Computed values

crystal	space group	case	experimental value	method	remark	result
tetragonal SrCaCo2O4	I4/mmm, no. 139	-	-	SevenNet-0 (machine-learned potential)	-	lowest q = 0 optical phonon frequency ν_opt (minus sign if imaginary) -151.5 cm^-1
tetragonal InYAl2N4	P-42m, no. 111	-	-	DFT-PBEsol	-	c13 132.3 GPa; c33 218.7 GPa; c44 63.45 GPa; ν_H 0.342; polycrystalline longitudinal sound velocity 6.840 km/s; polycrystalline transverse sound velocity 3.353 km/s
hexagonal SbB7N8	P-6m2, no. 187	-	-	PBE+D3(BJ)	-	mass density 3.002 g/cm^3; ⟨d_NN⟩ 1.608 Å; lattice parameter along the a axis 2.784 Å; c lattice constant 25.50 Å; average distance from the Sb site to its 3 nearest neighbors 1.607 Å
monoclinic RhNi2Cu2Al5	Cm, no. 8	+1.5% [001]/[010] shear strain	-	DFT-PBEsol	-	⟨d_NN⟩ 2.420 Å; shortest Rh nearest-neighbour distance 2.444 Å; maximum first-shell Rh–neighbour separation r_max 2.879 Å
rhombohedral HfZr2Ti2N5	R3m, no. 160	+2.4% equibiaxial strain in (0001)	-	PET-OMAD-S (machine-learned potential)	-	V/N 11.0 Å³/atom
cubic CuAl3	Pm-3m, no. 221	-	-	EAM (force field)	-	Hill-averaged shear modulus G_H 39.93 GPa; modulus of elasticity (Hill average) 106.2 GPa; energy difference ΔE with respect to the C2/m phase -2.44 meV per atom; ν_H 0.330; polycrystalline longitudinal sound velocity 6.383 km/s; polycrystalline transverse sound velocity 3.219 km/s
cubic Ga4PN3	P-43m, no. 215	-	-	DFT-PBEsol	-	V/N 13.3 Å³/atom
hexagonal WMoSe2Te2	P-6m2, no. 187	-	-	PBE+D3(BJ)	-	lattice parameter along the a axis 3.387 Å; c lattice constant 13.21 Å; mass density 8.769 g/cm^3; ⟨d_NN⟩ 2.630 Å
Ti2CN	Pmm2	-	-	AM05	doubtful: it includes the strain energy of another functional's geometry	E − E(Pmmm ordering) -10.69 meV per atom
trigonal LaAl2Ge2	P-3m1, no. 164	-	volume 22.43 Å³/atom (diffraction)	DFT-PBEsol	-	V/N 22.0 Å³/atom
InZn4As3	P4/mmm	-	-	DFT-PBEsol	-	density of states within about 0.2 eV of the Fermi energy 0.173 states/eV per atom; Hill-averaged shear modulus G_H 12.97 GPa; modulus of elasticity (Hill average) 35.37 GPa; c11 89.96 GPa; c12 15.02 GPa; c13 26.50 GPa
AuCu7O4	C2/m	-	-	PBE+D3(BJ)	-	directionally averaged hole effective mass (harmonic mean) 0.545 mₑ